Simulation summary

When ZnTa2O6 [C2] is calculated with M11-L, the computed band gap is 4.33 eV. In experiments on ZnTa2O6 (Pbcn), the band gap is 4.36 eV.
We ran r2SCAN meta-GGA on monoclinic LaBiO2Se (010) [P2_1/m, no. 11] (4.1 Å film) and found that its computed band gap is 2.87 eV.
When monoclinic Bi4Te4SeS [P2/m, no. 10] is calculated with r2SCAN+D3(BJ), the computed band gap is 0.56 eV.
When a freestanding sheet of orthorhombic WMoS2Se2 [Pmc2_1, no. 26] (2 layers) is calculated with r2SCAN+rVV10, the computed band gap is 1.37 eV. When WMoS2Se2 (alloy, P63/mmc) is measured, the optical gap is 1.74 eV (nanostructure, UV-Vis absorbance).
When trigonal SrMg2H6 [P-31m, no. 162] is calculated with HSE06 hybrid DFT, the computed band gap is 3.99 eV.
When tetragonal Y4Au5In (110) [P4/mmm, no. 123] (7.5 Å film) is calculated with HSE06 hybrid DFT, the computed band gap is 0.00 eV.
We ran HISS on the (010) surface of In2AlSb3 [Pmmn] (11.7 Å film) and found that its computed band gap is 0.00 eV.
We ran HSE06 hybrid DFT on trigonal Ba6Pd2Zn (11-20) [P-31m, no. 162] (15.7 Å film) and found that its computed band gap is 0.00 eV.
We ran GGA-PBEsol on a film, in (101) orientation, of Pd4Si (about 9 Å thick, with Ag for the outermost Pd) and found that its computed band gap is 0.00 eV.
When rhombohedral KNaBeGeCl6 [R3, no. 146] is calculated with evGW@r2SCAN, the computed band gap is 7.20 eV.
When a freestanding sheet of rhombohedral PtSe2 [R-3m, no. 166] (2 layers) is calculated with rVV10, the computed band gap is 0.62 eV. As measured, PtSe2 (1T monolayer, P-3m1) has a band gap of 2.0 eV (monolayer, film, 77 K, scanning tunnelling spectroscopy).
We ran r2SCAN meta-GGA on monoclinic Ca3Al2Ge4 (110) [C2/m, no. 12] (11.5 Å film) and found that its computed band gap is 0.00 eV.
We ran DFT-LDA on trigonal MgCd2Se3 [P-3m1, no. 164] and found that its computed band gap is 0.00 eV.
When monoclinic NiCu2Al2 (010) [Cm, no. 8] (5.3 Å film) is calculated with r2SCAN+rVV10, the computed band gap is 0.00 eV.
We ran WC on tetragonal NaFeP (101) [P4/nmm, no. 129] (9.8 Å film) and found that its computed band gap is 0.00 eV.
When rhombohedral Sr2AuN [R-3m, no. 166] is calculated with HSE06 hybrid DFT, the computed band gap is 1.20 eV.
We ran HSE06 hybrid DFT on orthorhombic SrMgSi (100) [Pnma, no. 62] (15.5 Å film) and found that its computed band gap is 0.29 eV.
When hexagonal SrCuAs (11-20) [P6_3/mmc, no. 194] (8.4 Å film) is calculated with r2SCAN meta-GGA, the computed band gap is 0.78 eV.
When tetragonal Fe5GaAl4 (110) [P4/mmm, no. 123] (6.0 Å film) is calculated with HSE06 hybrid DFT, the computed band gap is 0.00 eV.
When monoclinic Ge2SbTe4 [C2/m, no. 12] is calculated with HSEsol, the computed band gap is 0.00 eV.
When tetragonal Pb2SeTe [I4_1/amd, no. 141] is calculated with HSE06 hybrid DFT, the computed band gap is 0.84 eV. Measurements on PbSe0.5Te0.5 (alloy, Fm-3m) find a band gap of 0.3 eV (300 K, optical gap).
We ran DFT-LDA on hexagonal CrGe [P6/mmm, no. 191] and found that its computed band gap is 0.00 eV.
When a freestanding sheet of orthorhombic ZrSnSSe3 [Pmn2_1, no. 31] (2 layers) is calculated with TASK, the computed band gap is 0.42 eV.
We ran DFT-LDA on a freestanding sheet of rhombohedral SnSe2 [R-3m, no. 166] (2 layers) and found that its computed band gap is 0.55 eV. When bulk SnSe2 (1T layered hexagonal (trigonal), P-3m1) is measured, the band gap is 1.0 eV (optical absorption).